Computed values

* InPd in Pm-3m, cubic: MS2 formation energy -0.57 eV atom⁻¹; vs observed: formation enthalpy = -122.8 kJ/mol, or -0.6364 eV/atom (powder, 320 K, liquid-tin solution calorimetry)
* AuFr2I5 in I4mm, tetragonal, 197Au nuclear gamma resonance (NGR) spectrum: r²SCAN+rVV10 Au Mössbauer ΔE_Q 0.53 mm/s, V_zz(Au) 4.97 ×10²¹ V/m², asymmetry parameter η of the Au EFG tensor 0.00
* La3AgIn2 in P4/mmm: r2SCAN meta-GGA magnetic Curie temperature 76 K, T_MF 94 K, θ_CW 84 K
* CaTe2O5 in P2_1/c, monoclinic, La substitutional on Ca (La_Ca), in the growth that favours it most: r²SCAN with HSE06 band edges energy of defect formation with the Fermi level at the gap centre 0.13 eV
* Ir3NaB2 in P6/mmm, hexagonal: r2SCAN meta-GGA unsigned quadrupole coupling constant (QCC) of Ir 321 MHz, position of the highest-frequency peak in the iridium NQR spectrum 162 MHz, V_zz(B) 0.16 ×10²¹ V/m², unsigned quadrupole coupling constant (QCC) of B 0.159 MHz, position of the highest-frequency peak in the boron NQR spectrum 0.079 MHz
* SrCuMnS3 in P21/m: r²SCAN+SOC magnetocrystalline anisotropy coefficient 0.082 MJ/m³, magnetic anisotropy energy (MAE) 0.061 meV per magnetic atom
* CaFeTiP3O12 in R3c, rhombohedral, at 300 K: r²SCAN+U 50% thermal conductivity accumulation frequency 69 1/cm, 90% thermal conductivity accumulation frequency 239 1/cm
* Rh2O3(II)-type In2O3, Cl substitutional on O (Cl_O), site 8d at 0.15 0.39 0.4, in the growth that favours it most: r²SCAN with HSE06 band edges (remark: further charges may be stable) energy of defect formation with the Fermi level at the gap centre 0.12 eV